According to HSE06 hybrid DFT, NaLaSn2(P2S6)2 in P1 has a computed bandgap of 2.9 eV.
According to HSE06 hybrid DFT, Mg2SiO4 in I-42d has a computed bandgap of 6.4 eV. Experimentally, Mg2SiO4 (forsterite, Pnma) has a band gap of 8.7 eV (300 K, normal-incidence specular reflectance).
According to HSE06 hybrid DFT, LaNdAl2O6 in R32 (remark: 4f levels left out) has a computed bandgap of 5.7 eV.
At the HSE06 hybrid DFT level, Li2O in P4_2/mnm shows a computed bandgap of 5.2 eV. Experimentally, Li2O (Fm-3m) has a band gap of 8.0 eV.
At the r2SCAN meta-GGA level, KMn4O8 in Cm shows a computed bandgap of 0.3 eV.
At the r2SCAN meta-GGA level, ZrCuPS in P3m1 shows a computed bandgap of 0.2 eV.
According to r²SCAN+rVV10, Cd2AsI in Pna2_1 has a computed bandgap of 1.2 eV.
According to HSE06 hybrid DFT, Pt3HfO8 in P2/m has a computed bandgap of 1.6 eV.
At the r2SCAN meta-GGA level, Gd3PtP3 in P6_3/mmc shows a computed bandgap of 0.0 eV.
According to r²SCAN+U, Nb5V4O12 in Pm has a computed bandgap of 1.1 eV.
According to HSE06 hybrid DFT, SiS in Cmc2_1 has a computed bandgap of 0.8 eV.
According to DD-r²SCANH with spin-orbit coupling, Fe7Ga5Al19 in Pm has a computed bandgap of 0.4 eV.
At the DD-r²SCANH with spin-orbit coupling level, Zn4PdO5 in P4_2/mmc shows a computed bandgap of 2.2 eV.
According to PBE0, NaAlSi6O(CN2)4N6 in P1 has a computed bandgap of 6.2 eV.
According to HSE06 hybrid DFT, Sc3Hf2Pt2Au3Sn5 in Imm2 has a computed bandgap of 0.6 eV.
According to HSE06 hybrid DFT, KMn2HTe2 in Pmmn has a computed bandgap of 2.7 eV.
At the TASK level, La2ZrTiO4N2 in Pc shows a computed bandgap of 2.9 eV.
At the r2SCAN meta-GGA level, Al4Ge in R-3m shows a computed bandgap of 0.0 eV.
According to HSE06 hybrid DFT, KCaVO4 in P-1 has a computed bandgap of 5.6 eV.
At the HSE06 hybrid DFT level, Nd6WO12 in R-3 (remark: 4f levels left out) shows a computed bandgap of 4.4 eV.
At the HSE06 hybrid DFT level, K2(NO3)(N3) in Pmc21 shows a computed bandgap of 3.3 eV.
According to G0W0 with spin-orbit coupling, Na4CaBi2 in I-42d has a computed bandgap of 1.0 eV.
According to DD-RSH-CAM with spin-orbit coupling, Cs2TeO3 in P-3 has a computed bandgap of 6.6 eV.
According to HSE06 hybrid DFT, LaAgO2 in P2/c has a computed bandgap of 3.0 eV.